PBE predicts that Ta2O5 in Pmm2 (+1.6% uniaxial strain along [010], other dimensions held) has a calculated E_gap of 1.9 eV. In the lab, unstrained Ta2O5 (phase not stated) shows a band gap of 4.0 eV.
optB88-vdW predicts that AgAlO2 in I4mm (at 8 GPa) has a calculated E_gap of 0.0 eV. Experiment gives AgAlO2 (orthorhombic β, Pna21) at ambient pressure a band gap of 2.95 eV.
r²SCAN predicts that GeO in P4/nmm, no. 129 (P = 1.5 GPa) has a calculated E_gap of 0.9 eV.
HSE06@PBE gives alpha-Si3N4 in P31c (+2.4% uniaxial strain along [0001]) a calculated E_gap of 6.3 eV. Measurements on unstrained Si3N4 (P31c) find an optical gap of 5.6 eV (powder, diffuse reflectance edge).